First-principles data

We ran HSE06 hybrid DFT on BaCuSF (P4/nmm) and found that its computed electronic band gap is 2.83 eV. In the lab, it shows a band gap of 3.2 eV (optical measurement). When mullite-type PbAlO(BO3) is calculated with revPBE, the compression modulus is 65 GPa. We ran DFT-LDA on chromic chloride (C2/m) and found that its μ_spin(Cr) is 2.47 Bohr magnetons. In the lab, CrCl3 (hexagonal) shows an ordered moment of 2.7 μB (for Cr, neutron diffraction). We ran BLYP on ScRh3 (Pm-3m) and found that its cell volume per atom is 15.9 Å^3/atom. Experimentally, it has a volume of 14.83 Å³/atom (diffraction). We ran SCAN on HfAu2 (I4/mmm) and found that its magnetic moment per atom is 0.00 μB per atom. When cobalt titanium trioxide (R-3) is calculated with r2SCAN meta-GGA, the computed minimum direct energy gap is 1.40 eV. We ran MS2 on caesium silver bismuth bromide (Fm-3m) and found that its cell volume per atom is 36.2 Å^3/atom. When cubic zirconium(IV) oxide is calculated with r2SCAN0, the computed electronic band gap is 6.18 eV. In experiments on it, the band gap is 5.8 eV (cubic fluorite, indirect). When Tb4GaSbS9 (Aea2) is calculated with B3LYP (remark: 4f levels left out), the computed electronic band gap is 3.54 eV. In experiments on it, the band gap is 2.44 eV (orthorhombic). We ran r2SCAN meta-GGA on rock-salt YbSe (Fm-3m) and found that its formation energy is -2.26 eV per atom. Experiment gives it a formation enthalpy of -443.9 kJ/mol (298 K, mean of second and third law, EuSe thermal functions used, Knudsen weight loss). When skutterudite cobalt triarsenide is calculated with r2SCANh (remark: without LO-TO splitting), the highest optical phonon frequency at Γ is 331 cm⁻¹. We ran DFT-LDA on barium magnesium tetrafluoride (Cmc21) and found that its static dielectric constant is 10.6. When BaMgF4 (Cmc21) is measured, the static permittivity is 10 (film).